(001)-oriented rock-salt lanthanum antimonide surface (No. 225), 16.1 Å thick film by PBE → electronic DOS in a window of about ±0.2 eV centered on the Fermi energy 0.118 states/eV per atom
(11-20)-oriented CoNiSi4 surface (No. 166), 5.7 Å thick film by PBEsol → surface energy 1.9 J m⁻²
(110)-oriented B2 YRh surface, 7.2 Å thick film by PBEsol → surface energy 1.5 J m⁻²
(100)-oriented zirconia surface (No. 29), 8.0 Å thick film by r2SCAN (remark: doubtful: the cells may differ in a second way, such as a distortion that only some of them made, so their differences needn't come from the stated change) → CBM depth below vacuum 3.3 eV [experimental value: ZrO2 (phase not stated): electron affinity 2.07 eV]
L10 PtFe by PBEsol → net magnetic moment μ 1.6 μ_B/atom [experimental value: net moment 1.7 μB/atom]
YZnSiN3 (Cc) by revPBE (remark: doubtful) → hole eff. mass (directional harmonic avg.) 1.564 m_0
Ba2ZrTiO6 (No. 8), neutral Cu at an interstitial site (Cu_i), supercell size: 30 atoms, reference: pure elements by MACE-MPA-0 (machine-learned potential) → formation enthalpy 4.0 eV
TaNbCN (P3m1) by r2SCAN → lattice parameter along the a axis 2.999 angstrom, lattice parameter c 5.732 angstrom
Pb6SeS5 (No. 12) by PET-OMat-S (machine-learned potential) → E_f -0.6 eV atom⁻¹
Ta2Co (No. 140), (001) biaxial strain, ε∥ = -1% by PBE → electronic DOS in a window of about ±0.4 eV centered on the Fermi energy 0.919 states/eV per atom
Si2GeN4 (P21/m), S substituting for N (site 2 of 4), 1 in 16 by PBEsol → lattice parameter along the a axis 7.860 angstrom, lattice constant b 3.004 angstrom, lattice parameter c 8.006 angstrom, average distance from the impurity site to the 3 nearest atoms 2.168 angstrom, volume change per atom 4.527 %
InGaSe2 (R3m), sheet, 1 layer by PBEsol+D3(BJ) (remark: doubtful) → CBM depth below vacuum 4.0 eV
Ga4TeSe3 (No. 156) by SevenNet-l3i5+D3(BJ) (machine-learned potential) → elastic constant C44 6.02 GPa
Pt2Si (P-62m), (10-10) surface, 5.6 Å film by PET-OMAD-S (machine-learned potential) → surface energy 1.8 J m⁻²
Ga3Sc2AlN6 (P31m), (10-10) surface, 4.9 Å film by PBE → VBM depth below vacuum 4.2 eV
(110)-oriented zinc-blende SiGe surface, 3.9-Å-thick slab passivated with hydrogen by WC → VBM depth below vacuum 5.0 eV